[PET-OMAD-S (machine-learned potential)] SnMgO2 (P21/m), -0.5% biaxial strain in the (001) plane: volume per atom = 15.9 Å3/atom
[PBE] CuPt-ordered GaAlAs2 (R3m), +2.4% uniaxial strain along [0001]: volume per atom = 24.0 Å3/atom
[SevenNet-0 (machine-learned potential)] SrRu2As2 (I4/mmm): volume per atom = 20.1 Å3/atom
[PBE] InGaPAs (C2), C2-ordered: volume per atom = 25.0 Å3/atom
[PBE] SrMg2FeH8 (P-3m1): volume per atom = 9.6 Å3/atom
[PET-OMat-S (machine-learned potential)] AuTe2Cl (Cmcm), -0.5% strain applied along the [100] axis: volume per atom = 28.3 Å3/atom [expt.: unstrained AuTe2Cl (Cmcm): volume = 26.16 Å³/atom (diffraction)]
[MACE-MPA-0 (machine-learned potential)] Ba2LaCu2TlO7 (Pmm2), +1% strain applied along the [001] axis: volume per atom = 15.5 Å3/atom
[PET-OMat-S (machine-learned potential)] CSi5N8 (I-4), -0.5% strain applied along the [001] axis: volume per atom = 9.0 Å3/atom
[MACE-MPA-0 (machine-learned potential)] Ti3Mn3Sn2 (P-6m2): volume per atom = 16.4 Å3/atom
[LDA] WS3 (P4/nmm), under 1.5 GPa: volume per atom = 25.9 Å3/atom
[PET-OMAD-S (machine-learned potential)] delta′-NbN, (10-10)-plane biaxial strain: -2%: volume per atom = 10.2 Å3/atom [expt.: unstrained NbN (P63/mmc): volume = 10.55 Å³/atom (diffraction)]
[PET-OMat-S (machine-learned potential)] Ir2NiCuAl4 (Cmmm), -1.2% strain applied along the [010] axis: volume per atom = 13.2 Å3/atom
[PBEsol] CrF3 (R-3c), moments aligned ferromagnetically: volume per atom = 11.5 Å3/atom
[MACE-MPA-0+D3(BJ) (machine-learned potential)] KBiS2 (Imma): volume per atom = 25.5 Å3/atom [expt.: KBiS2 (R-3m): volume = 27.18 Å³/atom (293 K, diffraction)]
[r²SCAN+D3(BJ)-ATM] MgTiO3 (P4mm): volume per atom = 12.3 Å3/atom [expt.: MgTiO3 (R-3): volume = 10.25 Å³/atom (diffraction)]
[rSCAN] fcc Ac: volume per atom = 46.3 Å3/atom